First-principles data

HSE06@PBE predicts that monoclinic In8P7As (Cm) ((010)-plane biaxial strain: -3%) has a calculated band gap of 1.1 eV.

LDA (VWN) predicts that WMo2 (P-3m1) (+1.5% uniaxial strain along [0001]) has a density of states within about 0.2 eV of the Fermi level of 0.572 states/eV per atom and a mean Fermi velocity of 7.521 10⁵ m/s.

r²SCAN predicts that post-perovskite IrCaO3 (at 4 GPa) (remark: doubtful) has a net moment of 0.2 μB per atom. Experiment gives IrCaO3 (Cmcm) at ambient pressure a saturation moment per atom of 0.008 μB (polycrystal, 5 K, SQUID magnetometry).

PET-OMat-S (machine-learned potential) gives tetragonal Al4NiPt2Co (I4mm) ((001)-plane biaxial strain: +2%) an energy relative to the unstrained cell of 1.791 meV/atom and a mean in-plane stress, positive in tension of 1.147 GPa.

HSE06@PBE gives tetragonal HfGeO4 (I4_1/a) (+6.75% [100]/[001] shear strain) a calculated smallest direct gap of 6.306 eV.

GGA-PBEsol gives trigonal Al3InN4 (P3m1) a static permittivity of 10.

LAK predicts that CdHgBe2S4 (P3m1) has a calculated band gap of 1.8 eV.

MACE-MPA-0 (machine-learned potential) predicts that B2 RuHf has a volume of 17 Å³ per atom. In experiments on it, the volume is 16.90 Å³/atom (diffraction).

GGA-PBE predicts that monoclinic Cu4AgAs3S4 (Pm) has a density of states within about 0.4 eV of the Fermi level of 0.326 states/eV per atom.

GGA-PBEsol predicts that rhombohedral AgLuNF (R3m) has a calculated band gap of 0.4 eV.

BLYP predicts that hexagonal Nb2CO (P-6m2) has a calculated band gap of 0.0 eV.

GFN1-xTB (tight binding) gives CuAu-ordered Ga2PAs (P-4m2) a bulk modulus of 63 GPa.

SevenNet-l3i5 (machine-learned potential) predicts that orthorhombic TiPbO3 (Amm2) ((001)-plane biaxial strain: +1.5%) has a lowest optical phonon at the zone centre (negative if imaginary) of 39.09 cm⁻¹.

GFN1-xTB (tight binding) gives trigonal In6PAs5 (P3m1) ((0001)-plane biaxial strain: +2.4%) a lowest optical phonon at the zone centre (negative if imaginary) of 13.18 cm⁻¹.

rev-vdW-DF2 predicts that rhombohedral ZnPbSSe (R3m) has a hole mass (harmonic mean over directions) of 0.635 m_e.

GGA-PBE predicts that thortveitite-type Cu2P2O7 has a mean distance from the Cu site to its 6 nearest neighbours of 2.241 Å.

LDA predicts that tetragonal PbSiGe2 (P-4m2) ((001)-plane biaxial strain: +1%) has a volume of 25 Å³ per atom.

PBEsol+D3 gives orthorhombic In4Au (Ccce) a density of states within about 0.2 eV of the Fermi level of 0.395 states/eV per atom.

PW91 gives a sheet of Ta2PdS5Se (uniaxial ε = +3% along the shortest lattice translation) a density of states within about 0.2 eV of the Fermi level of 0.147 states/eV per atom.

GGA-PBEsol predicts that trigonal AlGa2N3 (P3m1) (at 3 GPa) has a lattice constant a of 3.143 Å, a lattice constant c of 15.29 Å, a density of 5.293 g/cm³, a mean distance to the nearest neighbour of 1.911 Å, a shortest distance from Ga to its first shell of neighbours of 1.924 Å and a longest distance from Ga to its first shell of neighbours of 1.950 Å.

PBE+D3 predicts that rock-salt ZnO (Fm-3m) has a calculated band gap of 0.8 eV. In the lab, ZnO (phase not stated) shows a band gap of 3.37 eV (bulk literature value).

GGA-PBE predicts that CSi3 (P3m1) has a volume of 15 Å³ per atom.

PBE+D3(BJ) gives trigonal Sn2TiS6 (P-3m1) ((0001)-plane biaxial strain: +2.4%) (remark: doubtful) a hole mass (harmonic mean over directions) of 0.831 m_e.

GGA-PBE gives diamond cubic Si a calculated smallest direct gap of 2.534 eV. In the lab, Si (Fd-3m) shows a smallest direct gap of 3.35 eV (298 K, unstrained, E0' transition at zone centre).

r²SCAN predicts that rhombohedral CaB2MnO6 (R-3) has a largest spin moment on one atom of 2.940 μB.

GGA-PBE gives monoclinic AgAsO3 (C2/c) a calculated smallest direct gap of 0.984 eV.

GGA-PBEsol gives rhombohedral CaBaO2 (R-3m) an energy of formation of -2.1 eV per atom.

LDA gives CuSb2Au (Cmmm) (on the lattice of AgSb2Au) a mean distance to the nearest neighbour of 2.835 Å and a mean distance from the Cu site to its 10 nearest neighbours of 3.003 Å.

SevenNet-l3i5 (machine-learned potential) gives monoclinic Sn2GeSiO8 (C2/m) a shear modulus (Hill average) of 102.9 GPa, a Young's modulus (Hill average) of 259.9 GPa, a highest zone-centre vibration of the computed cell of 812.6 cm⁻¹, an energy relative to the P2/m order of -10.86 meV/atom, a Poisson's ratio (Hill average) of 0.263 and a longitudinal speed of sound in a polycrystal of 7.273 km/s.

GGA-PBE predicts that monoclinic AlInO3 (Cm) (-1.5% strain applied along the [001] axis) has a longest distance from Al to its first shell of neighbours of 2.058 Å and a mean transverse strain of 0.619 %.

GGA-PBE gives orthorhombic Sn3HfO8 (Cmmm) ((001)-plane biaxial strain: -1.5%) a lattice constant a of 6.734 Å, a lattice constant b of 6.754 Å, a lattice constant c of 6.553 Å, a density of 7.385 g/cm³, a mean distance to the nearest neighbour of 2.064 Å and a shortest distance from Sn to its first shell of neighbours of 2.062 Å.

MACE-MPA-0 (machine-learned potential) predicts that trigonal Ga2InBSb4 (P3m1) has a volume of 28 Å³ per atom.